DFT results

PET-OMat-S (machine-learned potential) predicts that Ni$_{2}$FeCrP$_{2}$ (space group P$\bar{6}$2m) has a min. optical phonon freq. at Γ (imag. as negative) of 75.83 cm⁻¹.
Experiment gives InN (P63mc) a volume of 15.39 Å³/atom (diffraction). PET-MAD-S 1.6 (machine-learned potential) predicts that InN (space group F$\bar{4}$3m) has a cell volume per atom of 15.6 Å³ per atom.
SCAN gives Ga$_{2}$Al$_{3}$YN$_{6}$ (space group P3m1) a computed direct band gap of 1.529 eV.
PBE predicts that Fe$_{7}$Ge$_{4}$ (space group P$\bar{6}$m2) (+1% biaxial strain in the (11-20) plane) has a length of lattice vector a of 4.086 angstrom, a cell length c of 10.04 angstrom, a mass per unit volume of 7.863 g/cc, a mean NN distance of 2.400 angstrom, a smallest first-neighbour distance of germanium of 2.342 angstrom and a d$_{max}$ from Ge to its first coordination shell of 2.715 angstrom.
When RuAs2 (Pnnm) is measured, a = 5.428, b = 6.183, c = 2.969 Å (diffraction, on the paper's own axes). When unstrained RuAs2 (marcasite, Pnnm) is measured, the density is 8.25 g/cm³ (from X-ray cell). PBEsol predicts that marcasite-type RuAs2 (space group Pnnm) (+0.5% uniaxial strain along [010]) has a length of lattice vector a of 5.422 angstrom, a length of lattice vector b of 6.201 angstrom, a cell length c of 2.966 angstrom, a mass per unit volume of 8.355 g/cc, a mean NN distance of 2.442 angstrom and a smallest first-neighbour distance of ruthenium of 2.442 angstrom.
LDA gives ordered Cd$_{0.5}$Zn$_{0.5}$Te (space group P$\bar{4}$m2) (remark: without LO-TO splitting) a top zone-centre optical mode of 181 cm⁻¹.
PBE gives PbGe$_{3}$Se$_{4}$ (space group Cm) (+2% biaxial strain in the (010) plane) a computed direct band gap of 0.782 eV.
r²SCAN predicts that a sheet of RbF has an electron affinity (EA) of 0.37 eV.
PET-OMat-S (machine-learned potential) predicts that Sn2GeSi3N8 (space group C2) has a formation energy from the elements of -0.43 eV/atom.
RPBE gives ordered Sc$_{0.5}$Al$_{0.5}$N (space group P4/mmm) (+1.6% biaxial strain in the (100) plane) a computed direct band gap of 0.696 eV.
PBE gives Ag$_{2}$As$_{2}$S$_{3}$Te$_{3}$ (space group Cm) a cell volume per atom of 30.8 Å³ per atom.
PBE predicts that ZrSn3S8 (space group R-3m) has a harmonic mean of the directional hole effective masses of 1.016 m_0.
LDA predicts that VTaSe$_{5}$ (space group I4mm) has a DOS near E$_{F}$ (about ±0.2 eV) of 0.709 states/eV per atom and a maximum local spin moment of 0.000 Bohr magnetons.
GLLB-SC gives Li$_{5}$SbO$_{5}$ (space group C2/m) (+1.5% uniaxial strain along [001]) a CBM effective mass of 0.63 m_0.
SevenNet-l3i5 (machine-learned potential) predicts that CaH$_{2}$GeO$_{4}$ (space group I$\bar{4}$2d) has a cell volume per atom of 10.5 Å³ per atom.
r2SCAN+D3(BJ) gives HgBr (space group I4/mmm) (+2.25% shear strain between [110] and [001]) a harmonic mean of the directional hole effective masses of 0.808 m_0, an elastic strain energy of 0.394 meV/atom and a shearing stress of 0.185 GPa.